Calculated properties

L10 MnPt, -0.5% equibiaxial strain in (110)
functional: DFT-PBEsol
remark: not the ground state
calculated band gap E_g: 0.00 eV
measured: unstrained MnPt (P4/mmm): band gap 0 eV (metallic, no gap)

TiSeS in P-3m1
functional: DFT (LDA)
calculated band gap E_g: 0.00 eV

orthorhombic Sn2AsBr in No. 38, +3% axial strain in the [100] direction
functional: rev-vdW-DF2
calculated band gap E_g: 0.00 eV

monoclinic ordered Mg0.25Zn0.75O in No. 8, -0.5% axial strain in the [001] direction
functional: DFT-PBEsol
calculated band gap E_g: 1.24 eV
measured: Mg0.25Zn0.75O (alloy, P63mc): band gap 3.83 eV (film, optical absorption)

trigonal Ga2CS in No. 156, +3% equibiaxial strain in (0001)
functional: PBE+D3
calculated band gap E_g: 0.82 eV

cubic barium fluoride in No. 225, -0.8% axial strain in the [111] direction
functional: DFT-PBE
calculated band gap E_g: 6.78 eV
measured: unstrained BaF2 (Fm-3m): band gap 10.5 eV

rhombohedral ordered CoSi0.25Ge0.75 in No. 146
functional: TPSS
calculated band gap E_g: 0.00 eV

ScCu2InO4 in C2/m
functional: DFT-HSE06
calculated band gap E_g: 2.54 eV

hexagonal ordered W0.5Mo0.5S2 in No. 187, -1% equibiaxial strain in (0001)
functional: DFT (LDA)
calculated band gap E_g: 0.75 eV
measured: unstrained W0.5Mo0.5S2 (alloy, P63/mmc): band gap 1.4 eV (photoluminescence at ambient conditions)

trigonal AlScYN3 in No. 156, +2.4% axial strain in the [1-100] direction
functional: GW (G₀W₀@LDA)
calculated band gap E_g: 1.14 eV

monoclinic In2CdSe2Te2 in No. 5, -3% axial strain in the [100] direction
functional: mBJ
calculated band gap E_g: 1.32 eV

2H-gallium arsenide, at the lattice parameters of AlAs
functional: DFT-HSE06
calculated band gap E_g: 1.05 eV
measured: GaAs (phase not stated): band gap 1.43 eV (low-temperature grown)

trigonal WTaSSe3 in No. 156, +0.75% equibiaxial strain in (0001)
functional: DFT-PBE
calculated band gap E_g: 0.00 eV

orthorhombic W2BiTlO6 in No. 25
functional: DFT-PBEsol
calculated band gap E_g: 0.00 eV

orthorhombic InBPSb in No. 25
functional: PBE+D3(BJ)
calculated band gap E_g: 0.00 eV

hexagonal SnCo2Au in No. 187, alternating spin-up and spin-down (0001) planes
functional: DFT-PBEsol
calculated band gap E_g: 0.00 eV